Simulation summary

When Hf2ZrTaS8 (C2/m) is calculated with MACE-MPA-0 (machine-learned potential) (remark: doubtful: it includes the strain energy of another functional's geometry), the formation energy per atom is -1.4 eV/atom. We ran r²SCAN on GaAl₃P₂As₂ (P3m1, no. 156) and found that its formation energy per atom is -0.6 eV/atom. We ran HSE on MgScNi (P4/mmm, no. 123) (remark: doubtful: it includes the strain energy of another functional's geometry) and found that its formation energy per atom is -0.3 eV/atom. When SnS (P4/nmm) is calculated with r²SCAN (remark: doubtful: it relaxed to a cell whose proportions differ from the given one's by over 8%), the formation energy per atom is -0.5 eV/atom. In the lab, SnS (Pnma) shows a formation enthalpy of -100 kJ/mol. We ran GGA-PBEsol on ScCuSSe (C2/m, no. 12) and found that its formation energy per atom is -1.2 eV/atom. When YAgCuIn (F4̄3m, no. 216) is calculated with LDA (remark: doubtful: it includes the strain energy of another functional's geometry), the formation energy per atom is -0.4 eV/atom. When Zr₅Ru₄Cu (P4/mmm, no. 123) is calculated with r²SCAN, the formation energy per atom is -0.6 eV/atom. When Cu4Zn2SiGeS4Te4 (Amm2) is calculated with r²SCAN, the formation energy per atom is -0.4 eV/atom. We ran r²SCAN on InGa₂N₂As (Imm2, no. 44) and found that its formation energy per atom is -0.2 eV/atom. We ran BEEF-vdW on Nb₂Co₃Ir₃ (Fmmm, no. 69) and found that its formation energy per atom is -0.4 eV/atom. When ZrOsAs (P6̄2m, no. 189) is calculated with PET-OMAD-S (machine-learned potential), the formation energy per atom is -0.7 eV/atom. When MgGaAs (C2) is calculated with HSE (remark: doubtful: it includes the strain energy of another functional's geometry), the formation energy per atom is -0.4 eV/atom. We ran MS2 on CsRbLi₂Cd₂Te₄ (C222, no. 21) (remark: doubtful: it includes the strain energy of another functional's geometry) and found that its formation energy per atom is -0.9 eV/atom. We ran r²SCAN on eulytine (Bi₄Si₃O₁₂) and found that its formation energy per atom is -2.2 eV/atom. When ScInTe₂ (R3̄m, no. 166) is calculated with N12 (remark: doubtful: it includes the strain energy of another functional's geometry), the formation energy per atom is -0.7 eV/atom. We ran GGA-PBEsol on r-TiAl₂ and found that its formation energy per atom is -0.4 eV/atom.